First-principles data

Within GGA-PBEsol, the (11-20) surface of LaYO3 (P3m1) (5.7 Å film) is found to have an electron affinity of 1.36 eV.
An In dopant on a Sn site (site 1 of 2) in epsilon-AuSn2 (substitution level 1/16) was studied in MACE-MPA-0 (machine-learned potential), where its substitution energy equals -0.03 eV.
Within PBE0@PBE, a N dopant on an O site (site 4 of 4) in GeSi3O8 (P2/m, No. 10) (12.5% N substitution) is found to have a computed gap between filled and empty levels of 3.312 eV, a net spin moment of the cell of 1 μB and a largest spin moment on one atom of 0.296 μB.
A neutral missing O atom in Sc2MgO4 (Fd-3m, No. 227) (28-atom cell, μi = μi(pure element)) was studied in AM05 (remark: doubtful: it includes the strain energy of another functional's geometry), where its defect formation energy equals 6.85 eV.
Within PBE+D3(BJ), BiSb3Se4Te2 (Pm) (remark: without LO-TO splitting) is found to have a top optical phonon of 187 cm-1.
A neutral missing Al atom (site 1 of 5) in GaAl5N6 (P3m1, No. 156) (calculated in a cell of 48 atoms) was studied in GGA-PBEsol (remark: doubtful: the moment doesn't fit the electron count, so bands are partly filled on this k-mesh), where its net spin moment of the cell equals 1.425 μB and its largest spin moment on one atom equals 0.319 μB.
B substituting for C (site 1 of 2) in graphite (C) (P63/mmc) (1 in 36) was studied in rev-vdW-DF2 (remark: doubtful), where its net spin moment of the cell equals 0.176 μB and its largest spin moment on one atom equals 0.011 μB.
Within GGA-PBE, SiO2 (P6322) is found to have a lattice constant a of 5.110 Å and a lattice constant c of 8.629 Å. In the lab, SiO2 (P6322) shows a = 5.01 Å (β-tridymite (intermediate)).
Within r²SCAN, a neutral missing Mo atom in WMoGe2Si2 (P4mm, No. 99) (24-atom cell, μi = μi(pure element)) is found to have a defect formation energy of 3.43 eV.
Within DFT-LDA, hexagonal tantalum diboride (+0.75% biaxial strain in the (0001) plane) is found to have a density of states within about 0.4 eV of the Fermi level of 0.323 states/eV per atom.
cobalt diphosphide (CoP2) (P2_1/c, No. 14) was studied in r²SCAN0, where its computed band gap equals 1.71 eV. In experiments on it, the band gap is 0.34 eV (powder, temperature dependence of resistivity).
Within rev-vdW-DF2, a sheet of Hf4S5Se3 (Cm) (2 layers) is found to have an ionization energy of 6.03 eV.
Mg6SeTe5 (Cm, No. 8) was studied in GGA-PBEsol, where its volume equals 32.1 Å³/atom.
Within RPBE, the WC-type tantalum carbide(11-20) surface (slab thickness = 9.1 Å) is found to have a work function of 3.52 eV. Experiment gives TaC (Fm-3m) a work function of 3.8 eV.
Within GGA-PBE, neutral antisite Te on the Bi sublattice in bismuth oxytelluride (Bi2O2Te) (I4/mmm, No. 139) (calculated in a cell of 25 atoms) is found to have a density of states within about 0.4 eV of the Fermi level of 0.127 states/eV per atom.
the WSi3C4(11-20) surface (P3m1, No. 156) (slab thickness = 7.8 Å) was studied in GGA-PBE, where its work function equals 4.79 eV.